* K2RhF6, (10-10) film, about 10 Å thick, with Cs for the outermost K: DFT (r2SCAN) computed E_gap 0.37 eV
* CGa2S(11-20) surface (space group R3m, #160), 5.3 Å film: HSE06@PBE computed E_gap 1.27 eV
* BiSb3Te6 (space group Pm, #6): hybrid DFT (HSE06) computed E_gap 0.24 eV; vs experimental value: BiSb3Te6 (alloy, R-3m): band gap = 0.17 eV (FTIR absorption edge)
* ordered Sn0.5Ge0.5Se (space group Pmc21, #26): rev-vdW-DF2 computed E_gap 0.61 eV
* ClFeO (space group Pmmn, #59), freestanding sheet, 2 layers: LDA+U (remark: not the ground state) computed E_gap 0.87 eV; vs experimental value: bulk ClFeO (Pmmn): band gap = 1.9 eV
* C2Si(11-20) surface (space group P3m1, #156), 4.4 Å film: DFT-PBE computed E_gap 0.00 eV
* ordered Ge0.5Si0.5O2 (space group P21/c, #14): RPBE computed E_gap 2.80 eV
* orthorhombic InO4V: GW (G0W0@PBE) computed E_gap 5.17 eV
* ordered Sn0.5Si0.5O2(110) surface (space group I41/amd, #141), 9.3 Å film: HSE06@PBE computed E_gap 3.40 eV
* ordered Sb2Se0.5Te2.5 (space group Cm, #8), freestanding sheet, 2 layers: RPBE+D3(BJ) computed E_gap 0.38 eV
* F3MgNa(100) surface (space group Pnma, #62), 11.0 Å film: DFT (r2SCAN) computed E_gap 6.81 eV
* Al4BiNi8Sb3 (space group Cm, #8): DFT (r2SCAN) computed E_gap 0.00 eV